First-principles data

Experimentally, unstrained GaSb (zincblende, F-43m) has a bulk modulus of 56 GPa. DFT (r2SCAN) gives cubic GaSb (cell parameters taken from AlSb) a bulk modulus B_0 of 48 GPa. Stillinger-Weber (force field) predicts that Cd3Zn5S8 in P3m1 has a bulk modulus B_0 of 82 GPa. MACE-MPA-0 (machine-learned potential) gives TiTaNb2N4 in R-3m a bulk modulus B_0 of 314 GPa. When Se (P3221) is measured, the bulk modulus is 9.27 GPa (hexagonal, piston displacement). DFT (PBE) predicts that trigonal Se in P3221 (remark: doubtful: it relaxed to a cell whose proportions differ from the given one's by over 8%) has a bulk modulus B_0 of 9 GPa. PET-OMat-S (machine-learned potential) gives CoAuSn8 in C222 a bulk modulus B_0 of 51 GPa. PET-OMAD-S (machine-learned potential) predicts that In2Ga2N3As in Cm has a bulk modulus B_0 of 102 GPa. DFT (PBE) gives GaRu3C in Pm-3m (on the lattice of ZrRu3C) a bulk modulus B_0 of 198 GPa. MACE-MPA-0 (machine-learned potential) predicts that NbCu5 in R-3c has a bulk modulus B_0 of 150 GPa. When InTe (I4/mcm) is measured, the bulk modulus is 28.7 GPa (high-pressure diffraction). MACE-MPA-0 (machine-learned potential) gives InTe in Pnnm (remark: doubtful: it relaxed to a cell whose proportions differ from the given one's by over 8%) a bulk modulus B_0 of 19 GPa. PET-OMat-S+D3(BJ) (machine-learned potential) gives In5P2As3 in C2 a bulk modulus B_0 of 57 GPa. DFT (PBEsol) predicts that AuIn2 in Fm-3m has a bulk modulus B_0 of 70 GPa. DFT (PBEsol) gives MgYGaSnN4 in Pm a bulk modulus B_0 of 129 GPa. SevenNet-0 (machine-learned potential) predicts that In3Al2As5 in Cm has a bulk modulus B_0 of 50 GPa. GFN1-xTB (tight binding) predicts that Al5P2As3 in R3m has a bulk modulus B_0 of 68 GPa. DFT (PBEsol) gives InScN2 in P3m1 (on the lattice of InAlN2) a bulk modulus B_0 of 247 GPa. rigid-ion Morse (force field) gives TiSiO4 in Cmmm a bulk modulus B_0 of 268 GPa. PET-OMAD-S+D3(BJ) (machine-learned potential) gives Ga3As2P in I-4m2 a bulk modulus B_0 of 74 GPa. PET-MAD-S 1.6 (machine-learned potential) gives Zr4GeBi7 in Pm a bulk modulus B_0 of 76 GPa. PET-OMat-S (machine-learned potential) gives Hg2SSe in P3m1 a bulk modulus B_0 of 44 GPa. PET-OMat-S (machine-learned potential) predicts that Mo3Te in Fm-3m has a bulk modulus B_0 of 176 GPa. PET-OMAD-S+D3(BJ) (machine-learned potential) gives CaMg7Ge4 in P-43m a bulk modulus B_0 of 53 GPa. DFT (PBE) predicts that LuIn3 in Pm-3m (cell parameters taken from LaIn3) has a bulk modulus B_0 of 29 GPa. PET-OMat-S (machine-learned potential) gives AuSi2Sb2 in C2/c (remark: doubtful: it relaxed to a cell whose proportions differ from the given one's by over 8%) a bulk modulus B_0 of 43 GPa. Experimentally, ZnO (wurtzite, P63mc) has a bulk modulus of 143 GPa. PET-MAD-S 1.6 (machine-learned potential) gives BCT-ZnO a bulk modulus B_0 of 138 GPa. Experimentally, HfN (Fm-3m) has a bulk modulus of 306 GPa (rock salt). DFT (PBE) gives B1 HfN a bulk modulus B_0 of 270 GPa. PET-OMat-S (machine-learned potential) gives TiMoCr2 in Fm-3m a bulk modulus B_0 of 201 GPa. DFT (PBEsol) predicts that CaAl2S4 in Fd-3m has a bulk modulus B_0 of 76 GPa. DFT (PBE) gives Mg7Mn in Fm-3m (on the lattice of Mg7Ti) a bulk modulus B_0 of 35 GPa. In experiments on Au (Fm-3m), the bulk modulus is 167 GPa (fcc, 298 K). DFT (PBE) predicts that fcc Au has a bulk modulus B_0 of 146 GPa. Stillinger-Weber (force field) predicts that Zn7S4Se3 in R3m has a bulk modulus B_0 of 84 GPa. MACE-MPA-0 (machine-learned potential) gives MgCdZn2S4 in P3m1 a bulk modulus B_0 of 60 GPa. MACE-MPA-0 (machine-learned potential) gives InAsO4 in P3121 a bulk modulus B_0 of 20 GPa.